First-principles data

beta-Lu2Si2O7 was studied in PBEsol, where its Hill shear modulus equals 66.02 GPa, its Hill Young's modulus EH equals 173.3 GPa, its Hill-averaged Poisson ratio equals 0.312, its polycrystalline P-wave velocity equals 6.221 km s⁻¹ and its isotropic aggregate VS equals 3.249 km s⁻¹. In the lab, it shows a Young's modulus of 198 GPa (beta (type C), ceramic, 300 K, nanoindentation).
Zr2GeSiO8 [I-4] was studied in PET-OMat-S (machine-learned potential), where its average volume per atom equals 10.4 Å³/atom.
Within r²SCAN, V2Mo2Ge3Si5 [Amm2, #38] is found to have a formation enthalpy of -0.27 eV/atom.
CdTeMoO6 [P-42_1m, #113] (+2% equibiaxial strain in (001), other strain components zero) was studied in PBE+D3(BJ), where its mean distance to the closest neighbouring atom equals 1.878 Å, its minimum distance from Mo to its nearest neighbors equals 1.722 Å and its maximum distance from Mo to its first-shell neighbors equals 1.881 Å.
Al3As2Sb [Imm2, #44] (+2% equibiaxial strain in (001), other strain components zero) was studied in PBEsol, where its E_strain equals 8.543 meV per atom and its average in-plane stress (σxx + σyy)/2 (tensile > 0) equals 2.684 GPa.
Within PBEsol, Rb3MoI6 [Fm-3m] (at 15 GPa) is found to have a maximum spin magnetic moment on a single atom of 2.113 Bohr magnetons.
Ge3Si5 [Pmm2, #25] (biaxially strained by +3% in the (001) plane) was studied in Tersoff (force field), where its E_strain equals 16.70 meV per atom and its average in-plane stress (σxx + σyy)/2 (tensile > 0) equals 4.133 GPa.
Within rev-vdW-DF2, WNbTe4 [P-6m2] (at 4 GPa) is found to have a lattice parameter along the a axis of 3.536 Å, a unit-cell edge length c of 13.33 Å, a mass density of 9.054 g cm⁻³ and a mean distance to the closest neighbouring atom of 2.746 Å.
Ga4Sb3As [Amm2, #38] (under 1.5 GPa pressure) was studied in LDA, where its theoretical electronic band gap equals 0.00 eV. Measurements on GaAs0.25Sb0.75 (alloy, F-43m) at ambient pressure find a band gap of 0.68 eV (polycrystal, 300 K, optical).
ThFe2 [Fd-3m] (at 3 GPa) was studied in r²SCAN, where its net magnetic moment μ equals 1.22 μB per atom.
Within PBE+D3(BJ), Ag5F3I2 [Immm] is found to have an average volume per atom of 19.3 Å³/atom.
TiO2 [Fd-3m, #227] (biaxially strained by +3% in the (001) plane) was studied in GFN1-xTB (tight binding), where its average volume per atom equals 21.5 Å³/atom. As measured, unstrained TiO2 (P42/mnm) has a volume of 10.41 Å³/atom (diffraction).
LiSr4Mg [I422, #97] (+3% equibiaxial strain in (100), other strain components zero) was studied in PBEsol, where its density of states within about 0.2 eV of the Fermi energy equals 1.117 states/eV per atom, its E_strain equals 6.866 meV per atom and its average in-plane stress (σxx + σyy)/2 (tensile > 0) equals 0.856 GPa.
Within PBE, Ba2ZrTiO6 [P4mm, #99] (initially P4mm) is found to have a lattice parameter along the a axis of 5.797 Å, a unit-cell edge length c of 4.235 Å, a mass density of 5.947 g cm⁻³, a mean distance to the closest neighbouring atom of 2.154 Å and a min. NN distance for Ti of 1.806 Å.
Within PBEsol, a sheet of WMoS4 (on the lattice of WMoSe4) is found to have a theoretical electronic band gap of 0.76 eV.
Al2B2N3Sb [P3m1] (at 15 GPa) was studied in PBEsol, where its ΔV/V equals -7.629 %.
InAlSb2 [Amm2] (+4.5% shear strain between [100] and [010]) was studied in r²SCAN, where its mean distance to the closest neighbouring atom equals 2.856 Å, its minimum distance from In to its nearest neighbors equals 2.873 Å and its maximum distance from In to its first-shell neighbors equals 3.301 Å.
Within r²SCAN, a sheet of TiSn3S8 (on the lattice of ZrSn3S8) is found to have a harmonic average of the effective mass of holes over crystal directions of 0.371 m_0.
Within r²SCAN, In4Ga2P3As3 [Cm] is found to have a theoretical minimum direct band gap of 0.661 eV.
Within PBE0, Pb2SbNbO6 [Amm2, #38] is found to have a theoretical electronic band gap of 3.60 eV.
Within PBEsol, a sheet of PdNb2Se6 is found to have a work function φ of 5.22 eV.
Ge5C7 [Cm, #8] (under 2 GPa pressure) was studied in PBEsol, where its average volume per atom equals 12.0 Å³/atom.
Ge2STe [Pm, #6] was studied in r²SCAN, where its theoretical electronic band gap equals 0.20 eV.
FeRhGe [P-62m] (+4.5% shear strain between [11-20] and [1-100]) was studied in PBEsol, where its theoretical electronic band gap equals 0.00 eV.
A 2D sheet of Ti2Sn2S7Se (uniaxial strain εxx = +3.2%, x ∥ shortest lattice vector) was studied in MS2, where its density of states within about 0.2 eV of the Fermi energy equals 0.132 states/eV per atom.
Within GFN1-xTB (tight binding), Co2NiSi6 [P-3m1] is found to have an average volume per atom of 14.0 Å³/atom.
Within PBEsol, HfMoSi [Pnma] (+4.5% biaxial strain in the (001) plane) is found to have a maximum distance from Si to its first-shell neighbors of 2.861 Å and a strain along the (001) plane normal of -2.731 %.
AlN was studied in WC, where its theoretical electronic band gap equals 3.95 eV. Experimentally, it has a band gap of 6.2 eV (2H, direct).
AuAg3In3Ga [Amm2, #38] was studied in PBE, where its lattice parameter along the a axis equals 5.225 Å, its b equals 6.272 Å, its unit-cell edge length c equals 10.03 Å, its mass density equals 9.448 g cm⁻³, its mean distance to the closest neighbouring atom equals 2.923 Å and its minimum distance from Au to its nearest neighbors equals 2.938 Å.
Within PBE+U, Eu2Rh3Ag7 [P2/m] is found to have a lattice parameter along the a axis of 5.667 Å, a b of 4.571 Å, a unit-cell edge length c of 9.521 Å and a conventional unit-cell parameter β of 91.90 deg.
Ca2BiTaO6 [I4/m, #87] was studied in LDA, where its harmonic average of the effective mass of holes over crystal directions equals 0.465 m_0.
GeSi3 [R3m] was studied in GFN1-xTB (tight binding), where its average volume per atom equals 22.5 Å³/atom.